With DFT (PBEsol), we obtain for hexagonal Zr6CrAs2 in P-62m a formation energy of -0.64 eV/atom.
Calculations on tetragonal ZrNbCr2Ge2 in P4mm with r2SCAN meta-GGA yield a density of 7.705 g/cm³, a mean distance to the nearest neighbour of 2.569 Å, a lattice constant a of 3.663 Å, a lattice constant c of 6.961 Å and a mean distance from the Cr site to its 8 nearest neighbours of 2.548 Å.
With r2SCAN meta-GGA, we obtain for tetragonal HfMnRhFe in P-42m a net magnetic moment of 1.45 μB/atom.
With r2SCAN meta-GGA, we obtain for rhombohedral ZnSc4As4S in R3m (-1.5% strain along the [11-20] axis, no transverse cell relaxation) a hole mass (harmonic mean over directions) of 1.936 m_e, an energy relative to the unstrained cell of 1.534 meV/atom and a uniaxial stress, positive in tension of -1.114 GPa.
With DFT-LDA, we obtain for orthorhombic Sn2Cd3Se2Te3 in Imm2 (at the lattice parameters of Sn2Ge3Se2Te3) a density of states within about 0.2 eV of the Fermi level of 0.192 states/eV per atom.
With r2SCAN+D3(BJ), we obtain for BaCuTeO6 in P-31m (remark: doubtful: it includes the strain energy of another functional's geometry) a formation energy of -1.21 eV/atom.
Calculations on orthorhombic Ti3MoSi4 in Pmmm (under biaxial strain of +1.5% in the (001) plane) with SOGGA yield a density of states within about 0.2 eV of the Fermi level of 0.606 states/eV per atom, an energy relative to the unstrained cell of 3.359 meV/atom and a mean in-plane stress, positive in tension of 2.696 GPa.
Calculations on Cl in Cmce (at 3 GPa) with vdW-DF-cx yield a volume of 21.3 Å³/atom. As measured, Cl (Cmce) at ambient pressure has a volume of 29.12 Å³/atom (160 K, diffraction).